DFT results

Calculations on La<sub>3</sub>BiO<sub>6</sub> [R-3, no. 148] with DFT-HSE06 (remark: without LO-TO splitting) yield a highest zone-center phonon of 524 cm⁻¹.

As measured, TeO2 (P41212) has a highest zone-centre phonon of 786 cm⁻¹ (at 85 K, by Raman scattering, on a single crystal). With DFT-HSE06, we obtain for γ-TeO<sub>2</sub> (remark: without LO-TO splitting) a highest zone-center phonon of 843 cm⁻¹.

Calculations on Ca2ZnGe2O7 [P-421m] with DFT-r2SCAN (remark: without LO-TO splitting) yield a highest zone-center phonon of 858 cm⁻¹.

With DFT-r2SCAN, we obtain for La<sub>2</sub>Si<sub>3</sub>O<sub>9</sub> [P6<sub>3</sub>/m, no. 176] (remark: without LO-TO splitting) a highest zone-center phonon of 1079 cm⁻¹.

With DFT-HSE06, we obtain for LaHfSbO<sub>6</sub> [P312, no. 149] (remark: without LO-TO splitting) a highest zone-center phonon of 675 cm⁻¹.

With DFT-r2SCAN, we obtain for double perovskite Sr<sub>2</sub>LaBiO<sub>6</sub> (remark: without LO-TO splitting) a highest zone-center phonon of 623 cm⁻¹.

Calculations on YBi<sub>3</sub>O<sub>6</sub> [R-3, no. 148] with DFT-r2SCAN (remark: without LO-TO splitting) yield a highest zone-center phonon of 623 cm⁻¹.

Calculations on Ruddlesden-Popper Ba2SnO4 [I4/mmm] with DFT-r2SCAN (remark: without LO-TO splitting) yield a highest zone-center phonon of 602 cm⁻¹.

Calculations on Cd2SiO4 [Fddd] with DFT-r2SCAN (remark: without LO-TO splitting) yield a highest zone-center phonon of 935 cm⁻¹.

Calculations on Sr2Ti3O8 [C2/m] with DFT-r2SCAN (remark: without LO-TO splitting) yield a highest zone-center phonon of 695 cm⁻¹.

With DFT-r2SCAN, we obtain for PrLuO<sub>3</sub> perovskite (remark: without LO-TO splitting) a highest zone-center phonon of 629 cm⁻¹.

With DFT-r2SCAN, we obtain for ZnGa<sub>2</sub>SnP<sub>4</sub> [I-42m, no. 121] (remark: without LO-TO splitting) a highest zone-center phonon of 374 cm⁻¹.